- Nb2W5 in R-3m: rev-vdW-DF2 mean atomic volume 16.5 A^3/atom
- cadmoselite (cadmium selenide): r2SCAN mean atomic volume 28.9 A^3/atom [experiment: volume = 28.05 Å³/atom (diffraction)]
- Ag2HgGeSSe3 in Cm, ε_biax = -0.5% in the (001) plane: PET-OMAD-S (machine-learned potential) mean atomic volume 24.8 A^3/atom
- As3PTe6 in Cm: HSE06+D3(BJ) mean atomic volume 26.1 A^3/atom